DFT results

Sc2AlGaO6 in R3 / GGA-PBEsol / mean electron mass: 0.70 electron masses
hexagonal Al5Mo in P6322, hexagonal, neutral V_Al (site 2 of 3), simulation box of 48 atoms / revTPSS (remark: doubtful) / density of states within about 0.4 eV of the Fermi level: 0.281 states/eV per atom
(1 1 0) monoclinic Ag2Mg surface in C2/m, monoclinic, d_slab = 11.9 Å / GGA-PBE / mean distance to the nearest neighbour: 2.844 Å / distance between the film's outermost nuclei: 10.94 Å / shortest distance between two atoms: 2.779 Å
Zr3SnS8 in P-3m1, sheet, 3 layers / optB86b-vdW (remark: doubtful) / density of states within about 0.2 eV of the Fermi level: 0.084 states/eV per atom
ordered Sc0.5Al0.5N, (110) film, thickness ≈ 8 Å, indexed as {100} in the underlying cubic cell, Lu substituted for the outermost Sc / RPBE / ionization potential: 2.15 eV
2H-S2W, sheet, N = 5 layers / r2SCAN meta-GGA / calculated band gap: 1.26 eV [observed: S2W (2H monolayer, P63/mmc): optical gap 2.02 eV (monolayer, 300 K, photoluminescence)]
monoclinic Ni2PdPtSi4 in Pm, monoclinic, neutral Si_Pt, 32-atom host supercell, chemical potentials taken from the elemental phases / GGA-PBE / defect formation energy: 2.97 eV
trigonal ordered Sn0.5Ge0.25Si0.25 in P3m1, trigonal / GGA-PBEsol (remark: without LO-TO splitting) / top optical phonon: 324 cm⁻¹
InGaTe2 in P4/mmm, neutral In vacancy, 32-atom cell / r2SCAN meta-GGA / mean outward shift of the defect site's first shell of neighbours: 0.022 Å / largest shift of a host atom: 0.051 Å
rhombohedral ordered In0.5Al0.5Sb in R3m, rhombohedral, (0001) biaxial strain ε = +0.75% (a {111} plane of the underlying cubic structure) / GGA-PBEsol / calculated widest gap near the Fermi level: 0.369 eV / calculated gap between filled and empty levels: 0.369 eV
cubic ordered CdSe0.75S0.25 in P-43m, cubic / MACE-MPA-0 (machine-learned potential) / energy of formation: -0.64 eV per atom
2H-MoTe2, Fe_Mo, 1 out of 8 / DFT-LDA / calculated gap between filled and empty levels: 0.000 eV
rhombohedral Ca2Ir3O8 in R-3m, rhombohedral / GGA-PBE (remark: doubtful: the average over energy may be far from the value at the Fermi level itself, and can even change the other way) / density of states within about 0.4 eV of the Fermi level: 0.489 states/eV per atom
FeSb2, (010) film, approximately 13 Å thick, with P on the outermost Sb sites / GGA-PBEsol / density of states within about 0.2 eV of the Fermi level: 0.584 states/eV per atom / spin polarisation near the Fermi level: -13.77 % / largest spin moment on one atom: 0.667 μB
orthorhombic ordered Mg0.2Hg0.6Zn0.2Te in Imm2, orthorhombic, neutral Zn_Hg (site 3 of 3), 30-atom host supercell, chemical potentials taken from the elemental phases / PET-OMat-S+D3(BJ) (machine-learned potential) / defect formation energy: -0.58 eV
trigonal ordered Hf0.5Ti0.5S2 in P-3m1, trigonal, Sn_Ti, 1 out of 4 / HSE06 hybrid DFT / calculated gap between filled and empty levels: 0.357 eV
rhombohedral PbSeTeZn in R3m, rhombohedral, sheet, 1-layer-thick film / PBE+D3(BJ) / cleavage energy: 0.33 J/m²
trigonal ordered W0.25Mo0.75N in P-3m1, trigonal, C_N (next to 6 Mo), 1 out of 16 / GGA-PBEsol / substitution energy: 0.58 eV
monoclinic SSeW in Pm, monoclinic, sheet, N = 4 layers / optB86b-vdW (remark: doubtful) / electron affinity: 3.94 eV
(1 1 0) monoclinic MnSb4 surface in C2/m, monoclinic, d_slab = 11.8 Å / RPBE (remark: doubtful: it includes the strain energy of another functional's geometry) / surface energy: 0.53 J/m²
PbNbO3 in Pm-3m, Al substituting for Pb, 1 in 8 / GGA-PBEsol (remark: doubtful) / substitution energy: 0.25 eV
trigonal Hg3Se5TeZn3 in P3m1, trigonal, neutral Hg_i, simulation box of 36 atoms / GGA-PBEsol / largest shift of a host atom: 1.662 Å
monoclinic ordered Cd0.8Zn0.2S0.4Te0.6 in Cm, monoclinic, neutral S_Te (next to 3 Cd and 1 Zn), 30-atom host supercell, chemical potentials taken from the elemental phases / optB86b-vdW (remark: doubtful: it includes the strain energy of another functional's geometry) / defect formation energy: -0.68 eV
Al2GeI2Pb, Sn_Ge in a sheet, 1 out of 4 / GGA-PBE / lattice constant a: 4.093 Å / height between the outermost atoms: 8.826 Å / mean distance from the doped site to its 6 nearest neighbours: 2.953 Å / change in area per atom: 1.108 %